Calculated properties

NaAg₂F₆ in P1, No. 1 | r2SCAN meta-GGA | formation energy: -1.62 eV/atom
orthorhombic SiSe2 in Ibam | r2SCAN+rVV10 | magnetic moment: 0.00 μB/atom
PrZnGa in P-6m2 | r2SCAN meta-GGA | density of Pr d states at the Fermi level: 0.22 per eV per Pr atom
potassium tetrabromopalladate(II) in P4/mmm, No. 123 | HSEsol | computed band gap: 2.61 eV [measured: optical gap = 1.82 eV (single crystal, 8 K, optical absorption)]